Compound & Symmetry & System & Theory & Remark & Result & lab value \\
\hline
orthorhombic lanthanum aluminum oxide (LaAlO3) & Imma, No. 74 & - & DFT (PBEsol) & - & volume 11 Å³/atom & LaAlO3 (Pm-3m): volume = 11.08 Å³/atom (diffraction) \\
rhombohedral NbVCSi & R3m, No. 160 & -0.5% biaxial strain in the (0001) plane & PET-OMat-S (machine-learned potential) & - & volume 13 Å³/atom & - \\
rhombohedral NbTaCN & R3m, No. 160 & - & DFT (PBEsol) & - & lattice constant a 3.125 Å; lattice constant c 15.37 Å; density 11.49 g/cm³; mean distance to the nearest neighbour 2.179 Å; shortest distance from Ta to its first shell of neighbours 2.154 Å; longest distance from Ta to its first shell of neighbours 2.243 Å & - \\
monoclinic ordered GeS0.75Se1.25 & C2, No. 5 & +1% biaxial strain in the (001) plane & DFT-LDA & doubtful & hole mass (harmonic mean over directions) 1.592 m_e & - \\